First-principles data

Formula & Space group & Case & Theory & Remark & Result & measured \\
\hline
WC-type niobium nitride & P-6m2 & -1.5% isotropic strain within the (0001) plane & optB88-vdW & - & density of states within about 0.2 eV of the Fermi energy 0.105 states/eV per atom & - \\
trigonal In₄Cu₃Ni₅ & P3m1 & under uniaxial strain of -2% in the [0001] direction & PBEsol & - & lattice parameter a 4.261 angstrom; unit-cell edge length c 10.36 angstrom; ρ_calc 9.618 g/cm³; avg. NN distance rNN 2.534 angstrom; minimum distance from Ni to its nearest neighbors 2.522 angstrom; longest Ni bond length in the first coordination shell 3.055 angstrom & - \\
skutterudite Os₄LaAs₁₂ & - & - & PBE & - & density of states within about 0.4 eV of the Fermi energy 0.304 states/eV per atom & - \\
orthorhombic niobium phosphide & Pnma & - & WC & - & density of states within about 0.2 eV of the Fermi energy 0.386 states/eV per atom & - \\
trigonal Zn₃CdMg₂O₆ & P3m1 & under biaxial strain of +2.4% in the (11-20) plane, other dimensions fixed & PBEsol & - & avg. NN distance rNN 2.166 angstrom; minimum distance from Mg to its nearest neighbors 2.134 angstrom; longest Mg bond length in the first coordination shell 2.172 angstrom & - \\
tetragonal Ni₂CoFe₂ & I4mm & - & EAM (force field) & - & C44 111.4 GPa; Poisson's ratio (Voigt–Reuss–Hill average) 0.338; isotropic aggregate VP 5.084 km s⁻¹; transverse sound velocity vt of the polycrystalline aggregate 2.514 km s⁻¹; Debye temperature from elastic constants 375.1 K & - \\
Pb₂Sc₂S₅ & - & nanosheet & LAK & - & electron affinity (EA) 5.49 eV & - \\
MoNiSi & F-43m & - & PBEsol & - & magnetization M 0.38 μ_B/atom & - \\
orthorhombic CuNi & Pmmn & +1.5% isotropic strain within the (001) plane & MEAM (force field) & - & E(ε) − E(0) 4.497 meV/atom; average in-plane normal stress (+ tensile, − compressive) 4.099 GPa & - \\
orthorhombic AgCaPO₄ & Cmcm & - & PBEsol & - & harmonic average of the effective mass of holes over crystal directions 1.477 m0 & - \\
BaSrTi2O6 & Fm-3m & - & TPSS & - & calculated lowest direct bandgap 1.955 eV & BaSrTi2O6 (alloy, Pm-3m): smallest direct gap = 3.96 eV (film, optical transmittance) \\
Hf4CO3 & Pmmm & on the lattice of Hf4CN3 & PBE & - & avg. NN distance rNN 2.252 angstrom; mean O-site bond distance (CN = 6) 2.295 angstrom & - \\
monoclinic TiZr₂HfSe₈ & P2/m & +1% isotropic strain within the (100) plane & GFN1-xTB (tight binding) & - & density of states within about 0.4 eV of the Fermi energy 0.780 states/eV per atom & - \\
Mg4TeSeS2 & Cm & - & r²SCAN & doubtful & harmonic average of the effective mass of holes over crystal directions 0.662 m0 & - \\
γ-nickel orthosilicate & - & non-spin-polarized & PBEsol & - & lattice parameter a 7.996 angstrom; ρ_calc 5.443 g/cm³; avg. NN distance rNN 1.774 angstrom & Ni2SiO4 (spinel, Fd-3m): a = 8.042 Å (X-ray powder diffraction), density = 5.35 g/cm³ (298 K, X-ray) \\
monoclinic W₃Ge₂Si₄ & Cm & +1.5% isotropic strain within the (001) plane & PET-OMat-S (machine-learned potential) & - & E(ε) − E(0) 7.798 meV/atom; average in-plane normal stress (+ tensile, − compressive) 5.702 GPa & - \\
rhombohedral TlGdSeTe & R3m & - & PBE & doubtful: the gap is so narrow that the bands may be inverted & harmonic average of the effective mass of holes over crystal directions 0.237 m0 & - \\
trigonal GaCu₂ScO₄ & P-3m1 & at p = 6 GPa & PBEsol & - & lattice parameter a 3.039 angstrom; unit-cell edge length c 11.35 angstrom; ρ_calc 5.594 g/cm³; avg. NN distance rNN 1.866 angstrom; minimum distance from O to its nearest neighbors 1.805 angstrom; longest O bond length in the first coordination shell 2.006 angstrom & - \\
wurtzite copper(I) bromide & - & - & PBE & - & cell volume per atom 23.5 Å³/atom & volume = 23.77 Å³/atom (diffraction) \\
tetragonal Al₂NiTi & I4/mmm & under uniaxial strain of +3% in the [001] direction & PBE & - & mean lateral strain ε_lat -1.395 % & - \\
zinc blende aluminum arsenide & - & under biaxial strain of +2.25% in the (001) plane, other dimensions fixed & r²SCAN & - & calculated lowest direct bandgap 2.161 eV & unstrained AlAs (zincblende, F-43m): smallest direct gap = 3.03 eV (300 K, excitonic gap, photoluminescence) \\
double perovskite BYNO & - & under biaxial strain of +2% in the (111) plane, other dimensions fixed & HSE06@PBE & - & calculated lowest direct bandgap 4.735 eV & unstrained Ba2YNbO6 (Fm-3m): band gap = 3.8 eV (powder, diffuse reflectance) \\
rhombohedral Zr₂Hf₃C₂N₃ & R3m & +0.8% isotropic strain within the (0001) plane & PET-OMAD-S (machine-learned potential) & - & cell volume per atom 12.0 Å³/atom & - \\
tetragonal SnSi₂Ge₃ & I-4m2 & under biaxial strain of +1.5% in the (001) plane, other dimensions fixed & GFN1-xTB (tight binding) & without LO-TO splitting & highest optical phonon frequency at Γ 318 cm⁻¹ & - \\